First-principles data

When the (010) surface of CaAu3Sn3 (P21/m) (9.4 Å film) is calculated with r²SCAN+SOC (remark: doubtful: it includes the strain energy of another functional's geometry), the E_surf is 0.60 J/m². When a neutral Si vacancy in Tl2MnSiSe4 (I-42m) (32-atom cell, from the pure elements) is calculated with MACE-MPA-0 (machine-learned potential) (remark: not the ground state), the defect formation enthalpy ΔHf is 2.66 eV. When the (101) surface of Pd₄RhTi₅ (P4/mmm, no. 123) (8.4 Å film) is calculated with hybrid DFT (HSE06), the vacuum work function is 3.82 eV. When AgAuCoSn₂ (P3m1, no. 156) is calculated with hybrid DFT (HSE06), the calculated band gap is 0.00 eV. We ran DFT (LDA) on zinc replacing bismuth in Bi₄O₁₂Si₃ (I4̄3d, no. 220) (1 in 8) (remark: doubtful: the moment doesn't fit the electron count, so bands are partly filled on this k-mesh) and found that its calculated width of the largest electronic gap close to EF is 3.970 eV and its calculated highest occupied to lowest unoccupied eigenvalue gap is 0.000 eV. As measured, undoped Bi4O12Si3 (I-43d) has an optical gap of 4.35 eV (single crystal, transmission cut-off wavelength). We ran mBEEF on the (100) surface of HfNTi₂ (Cmmm, no. 65) (11.4 Å film) and found that its DOS within ~0.2 eV of EF is 0.682 states/eV per atom. When a neutral aluminum vacancy defect (site 1 of 4) in AlGaP₂ (C2, no. 5) (32-atom cell, from the pure elements) is calculated with mBEEF (remark: doubtful: it includes the strain energy of another functional's geometry), the defect formation enthalpy ΔHf is 5.66 eV. We ran DFT (r2SCAN) on nitrogen replacing oxygen in cubic perovskite FeO₃Sr (1 in 24) and found that its DOS within ~0.4 eV of EF is 0.197 states/eV per atom, its spin polarisation near the Fermi level is -0.07 %, its net spin magnetization integrated over the cell is 30.35 μ_B and its highest spin magnetic moment among all atomic sites is 3.259 μ_B. When La2Pd3Zn6 (P-62m) is calculated with DFT (r2SCAN), the cell parameter a is 7.692 Å, the cell length c is 4.099 Å, the density is 7.822 g cm⁻³, the nearest-neighbor distance averaged over all atoms is 2.671 Å and the shortest interatomic distance d_min is 2.524 Å. When the (110) surface of Cu₃O₆V (Cmc2₁, no. 36) (13.2 Å film) is calculated with DFT (PBEsol), the DOS within ~0.2 eV of EF is 0.271 states/eV per atom and the highest spin magnetic moment among all atomic sites is 0.528 μ_B. When magnesium replacing cobalt in olivine-type CoO₄P (1 in 8) is calculated with r²SCAN+rVV10 (remark: not the ground state), the calculated width of the largest electronic gap close to EF is 0.481 eV and the calculated highest occupied to lowest unoccupied eigenvalue gap is 0.000 eV. We ran rVV10 on a neutral S vacancy (next to 1 Re and 2 W) in W3ReS4Se4 (Pmm2) (24-atom cell) and found that its net spin magnetization integrated over the cell is 0.000 μ_B and its highest spin magnetic moment among all atomic sites is 0.000 μ_B. When the (100) surface of InO₄Ta (Cmmm, no. 65) (16.9 Å film) is calculated with DFT (r2SCAN), the E_surf is 2.36 J/m². We ran DFT (r2SCAN) on the (100) surface of NbRh₂Zn (I4/mmm, no. 139) (4.0 Å film) and found that its DOS within ~0.2 eV of EF is 0.956 states/eV per atom. When a neutral aluminum vacancy defect (site 1 of 2) in AlB₂N₃ (Pm, no. 6) (48-atom cell, from the pure elements) is calculated with DFT (PBEsol) (remark: doubtful), the defect formation enthalpy ΔHf is 7.01 eV. We ran hybrid DFT (HSE06) on the (010) surface of CdMgTe₂ (C2/m, no. 12) (8.4 Å film) and found that its calculated smallest valence-to-conduction band gap at the same k-point is 1.006 eV. When a neutral Mo vacancy in HfTa2MoC4 (I-4m2) (32-atom cell) is calculated with rMS-RPBEl, the DOS within ~0.4 eV of EF is 0.306 states/eV per atom. When sulfur replacing selenium (3-fold site) in gamma-GeSe₄Sr₂ (1 in 16) is calculated with hybrid DFT (HSE06), the cell parameter a is 10.37 Å, the lattice parameter b is 10.69 Å, the cell length c is 7.439 Å, the mean distance between the dopant and the closest atom is 2.225 Å and the volume change per atom is -0.361 %. We ran DFT (LDA) on the (100) surface of CoRhTaZn (I4̄m2, no. 119) (8.0 Å film) and found that its DOS within ~0.2 eV of EF is 0.771 states/eV per atom. When TiNbRu2 (P4/mmm) is calculated with DFT (LDA), the DOS within ~0.4 eV of EF is 0.840 states/eV per atom. When Y2Fe2CSi2 (C2/m) is calculated with HISS, the cell volume per atom is 14.9 Å3/atom. We ran optB86b-vdW on cadmium replacing gallium in TlSe-type GaInTe₂ (1 in 8) and found that its calculated highest occupied to lowest unoccupied eigenvalue gap is 0.000 eV. When the (001) surface of Sb₂Zn (P2₁/c, no. 14) (4.3 Å film) is calculated with DFT (PBEsol), the calculated band gap is 0.50 eV. When Sr5Au2Ga (Fmmm) is calculated with mBEEF, the DOS within ~0.4 eV of EF is 0.748 states/eV per atom.